Calculated properties

At the DFT-LDA level, 4H-Ge shows an atomic volume of 22.7 Å³ per atom. As measured, Ge (Fd-3m) has a volume of 22.63 Å³/atom (diffraction). According to PET-OMat-S (machine-learned potential), Fe₃Co (space group R3̄m) (uniaxially strained by +0.5% along [112̄0]) has an atomic volume of 10.7 Å³ per atom.